Computed values

BeCd₂ZnTe₄ [R3m], +2% equibiaxial strain in (0001)
functional: r²SCAN
ΔE vs. the undeformed cell: 5.979 meV/atom
average in-plane stress (tensile positive): 1.536 GPa

HfTi₂Mo [Immm]
functional: r²SCAN
D(E) averaged from about 0.2 eV below to about 0.2 eV above EF: 1.048 states/eV per atom
mean carrier speed at the Fermi energy: 3.059 10⁵ m/s

W₂Al [I4/mcm]
functional: r²SCAN
lattice parameter a: 6.065 Å
lattice parameter c: 4.981 Å
mass per unit volume: 14.31 g cm⁻³
average nearest-neighbor distance ⟨dNN⟩: 2.569 Å
average nearest-neighbor distance around Al (CN = 10): 2.585 Å

Y₂SnN₂ [I4/mmm]
functional: r²SCAN
remark: doubtful
unscreened plasma frequency along c: 1.467 eV
direction-averaged ρλ: 25.94 10⁻¹⁶ Ω m²

TiV₂Ir [P4₂/mmc]
functional: LAK
D(E) averaged from about 0.2 eV below to about 0.2 eV above EF: 0.792 states/eV per atom

InAlB₂N₄ [Pm]
functional: PET-OMAD-S (machine-learned potential)
ΔEf: -0.68 eV/atom

Cu2HgSnS4 [I-42m]
functional: HSE
calculated Eg^dir: 0.732 eV
expt.: band gap 0.9 eV (powder, diffuse reflectance)

Cd₂Hg₃STe₄ [R3m]
functional: GGA-PBEsol
VRH shear modulus G: 14.08 GPa
Young's modulus (Voigt–Reuss–Hill average): 38.16 GPa
C11: 66.49 GPa
C12: 34.31 GPa
C13: 30.27 GPa
C33: 72.53 GPa

Nb₄GaSi [I422]
functional: HSE
remark: without LO-TO splitting
maximum zone-center phonon frequency (no LO-TO splitting): 391 cm⁻¹

YZrPd₂ [Amm2]
functional: AM05
D(E) averaged from about 0.2 eV below to about 0.2 eV above EF: 0.713 states/eV per atom
mean carrier speed at the Fermi energy: 3.456 10⁵ m/s

ordered PbS₀.₈Te₀.₂ [C2/m]
functional: HSEsol
average volume per atom: 27.1 Å³/atom

FeAl (iron monoaluminide) [Imma], pressure: 2 GPa
functional: HSE
remark: doubtful: it relaxed to a cell whose proportions differ from the given one's by over 8%
lowest optical phonon frequency at Γ (imaginary shown as negative): 168.2 cm⁻¹

Mg₂Cd₂ZnS₅ [Cm]
functional: GGA-PBEsol
directionally averaged hole effective mass (harmonic mean): 0.480 m_0
VRH shear modulus G: 20.07 GPa
Young's modulus (Voigt–Reuss–Hill average): 54.38 GPa
highest phonon frequency at q = 0 for the cell used in the calculation: 354.7 cm⁻¹
ν (Hill average): 0.355
isotropic aggregate VP: 4.934 km s⁻¹

MgZnS2 [Pmc21]
functional: HSE
remark: doubtful: it includes the strain energy of another functional's geometry
energy relative to the R3m phase: -7.21 meV/atom

Mg₄SnC₂Sb [P6̄m2]
functional: r²SCAN
calculated bandgap energy: 0.00 eV

Sb₂ZrO₅ [Cmc2₁]
functional: GGA-PBEsol
static dielectric constant ε0: 22.3

CuNb₂Sb₃ [P4̄m2], -0.75% [001] uniaxial strain
functional: HSE
lowest optical phonon frequency at Γ (imaginary shown as negative): 94.06 cm⁻¹

Mg₂Zn₂SeTe₃ [P4̄m2]
functional: vdW-DF
C33: 53.86 GPa
C44: 22.59 GPa
ν (Hill average): 0.312
isotropic aggregate VP: 3.866 km s⁻¹
polycrystalline shear wave velocity: 2.021 km s⁻¹
θD from elastic constants: 211.4 K

Zr3SeS5 [R3], +1% biaxial strain in the (0001) plane, other dimensions held
functional: HSE06+D3
remark: without LO-TO splitting
maximum zone-center phonon frequency (no LO-TO splitting): 327 cm⁻¹

Rb5NaS2Te [P4/mmm]
functional: DFT-LDA
electron band mass: 0.34 m_0

Mg₂NbPd₃ [P4/mmm], +2% biaxial strain in (100), no Poisson relaxation
functional: GGA-PBEsol
D(E) averaged from about 0.2 eV below to about 0.2 eV above EF: 0.450 states/eV per atom
average in-plane stress (tensile positive): 5.451 GPa

LiCuAl2O4 [R-3m], 1 + 1 superlattice
functional: GGA-PBEsol
ΔEf: -2.38 eV/atom

In₄GaP₃As₂ [R3m]
functional: MACE-MPA-0 (machine-learned potential)
remark: without LO-TO splitting
maximum zone-center phonon frequency (no LO-TO splitting): 327 cm⁻¹

D03 triiron aluminide, +2% equibiaxial strain in (001)
functional: GGA-PBEsol
magnetic moment per atom: 1.47 μB per atom
expt.: unstrained Fe3Al (Fm-3m): saturation moment per atom 1.3 μB